Calculated properties

TiSiO4 (Cmmm), (010) surface, 6.2 Å film by LDA => mean distance to the nearest neighbour 1.769 Å, distance between the film's outermost nuclei 5.653 Å, shortest distance between two atoms 1.673 Å
beta-silicon nitride(0001), film thickness 5.8 Å by PW91 (remark: doubtful: it includes the strain energy of another functional's geometry) => surface energy 2.6 J/m2 [experimental value: Si3N4 (phase not stated): mean surface energy 1.8 J/m² (clean powder surface)]
double perovskite AgCs2F6In(110), film thickness 6.4 Å by PBE+D3 (remark: doubtful: it includes the strain energy of another functional's geometry) => surface energy 0.5 J/m2
Al3In2Mg3O12Sc (Cm) by SevenNet-0 (machine-learned potential) => shear modulus (Hill average) 60.90 GPa, Young's modulus (Hill average) 161.4 GPa, highest zone-centre vibration of the computed cell 676.0 cm⁻¹, energy of mixing from InAlMgO4 and ScAlMgO4 in the R3m structure 8.144 meV/atom, Poisson's ratio (Hill average) 0.326, longitudinal speed of sound in a polycrystal 7.400 km/s
SSeW (Imm2), 2D form, number of layers: 2 by rev-vdW-DF2 => computed smallest direct gap 1.520 eV [experimental value: SSeW (alloy, P63/mmc): optical gap 1.77 eV (1 layer, micro-photoluminescence peak)]
CSi5 (I-4m2), neutral Si vacancy (V_Si) (site 2 of 3), in the silicon-rich limit, using a cell of 54 atoms by PBEsol => formation energy 0.9 eV
Al2AsGa2P3 (Pmm2) by PBE+D4 => volume 21 Å³/atom
Al2GaN3 (Cmc21) by PBEsol => lattice constant a 3.135 Å, lattice constant b 16.29 Å, lattice constant c 5.058 Å, density 4.262 g/cm³, mean distance to the nearest neighbour 1.898 Å, mean distance from Ga to its 4 nearest neighbours 1.939 Å
LuAsS4 (I41/amd) by SevenNet-0 (machine-learned potential) => shear modulus (Hill average) 15.76 GPa, Young's modulus (Hill average) 41.95 GPa, elastic constant C11 53.00 GPa, elastic constant C12 15.88 GPa, elastic constant C13 39.39 GPa, elastic constant C33 140.8 GPa
AgAl (R-3m) by LDA+SOC (remark: doubtful) => density of states within about 0.4 eV of the Fermi level 0.351 states/eV per atom
thallium bismuth sulfide (R-3m), neutral S self-interstitial (S_i), biaxial ε∥ = +1.5% on (0001), 28 atoms/cell by RPBE => computed widest gap near the Fermi level 0.519 eV, computed gap between filled and empty levels 0.519 eV [experimental value: undoped TlBiS2 (R-3m): band gap 0.4 eV]
Sn2SSe (Pmn21), (100) surface, 8.2 Å film by r2SCAN => electron affinity 4.1 eV